Rh2O3(II)-type indium oxide, +1.5% uniaxial strain along [010] by r2SCAN meta-GGA => a-axis lattice constant 7.928 Å, b 5.599 Å, unit cell dimension c 5.592 Å, crystallographic density D_x 7.430 g/cm^3, avg. NN distance r_NN 2.144 Å, shortest O–neighbor distance in the first coordination shell 2.138 Å; vs experiment: In2O3 (Pbcn): a = 7.929, b = 5.482, c = 5.59 Å (powder, on the paper's own axes); unstrained In2O3 (D5_3, Ia-3): density 7.179 g/cm³
ordered ZrIn₀.₅Al₀.₅ [P4/mmm, No. 123], +1% biaxial strain in the (100) plane by HISS => cell volume per atom 21 Å³/atom
SrGa₂ (strontium digallide) [I4₁/amd, No. 141] by DFT-LDA => formation energy per atom -0.5 eV atom⁻¹
Ta₅V [P4/mmm, No. 123], +3% uniaxial strain along [110], other dimensions held by r2SCAN meta-GGA => DOS within ~0.2 eV of E_F 1.440 states/eV per atom, strain energy 12.78 meV per atom, longitudinal stress in uniaxial tension (+) or compression (−) 7.507 GPa